GGA-PBEsol run on ZrCoH3 (Cmcm) finished: volume = 7.6 Å³ per atom
r²SCAN+D3(BJ) run on Bi3SbS2Te2Se2 (Cm) finished: volume = 29.7 Å³ per atom
r²SCAN+D3(BJ) run on ordered GaSe0.75S0.25 (Cm) finished: volume = 23.7 Å³ per atom
EAM (force field) run on AgZr2 (I4/mmm) (remark: doubtful: it relaxed to a cell whose proportions differ from the given one's by over 8%) finished: volume = 21.4 Å³ per atom [measured: volume 21.08 Å³/atom (diffraction)]
SevenNet-0 (machine-learned potential) run on ordered InP0.8As0.2 (Imm2) finished: volume = 26.9 Å³ per atom
PET-MAD-S 1.6 (machine-learned potential) run on HfZr4Nb2N7 (C2/m) finished: volume = 11.7 Å³ per atom
GGA-PBEsol run on ordered GeTe0.25Se0.75 (R3m) finished: volume = 24.0 Å³ per atom
PBE+D3(BJ) run on ordered W0.5Mo0.5Se2 (Pmma) finished: volume = 19.8 Å³ per atom
rVV10 run on Mg5CdPb6O12 (I4mm) finished: volume = 18.2 Å³ per atom
PET-OMat-S (machine-learned potential) run on L12 Ni3Si finished: volume = 10.7 Å³ per atom
r²SCAN+D4 run on Cd2SeS (P4/mmm) finished: volume = 21.5 Å³ per atom
GGA-PBEsol run on SnGe4Se2Te3 (Cm) finished: volume = 25.2 Å³ per atom
PET-OMat-S (machine-learned potential) run on TiSnS4 (Imma) finished: volume = 22.3 Å³ per atom
SevenNet-l3i5 (machine-learned potential) run on TiNbS4 (Cmmm) finished: volume = 20.3 Å³ per atom
GGA-PBE run on NbC (P6_3/mmc) finished: volume = 13.2 Å³ per atom [measured: NbC (Fm-3m): volume 11.16 Å³/atom (diffraction)]
PET-MAD-S 1.6 (machine-learned potential) run on HfGeSi4N8 (I-4) finished: volume = 10.7 Å³ per atom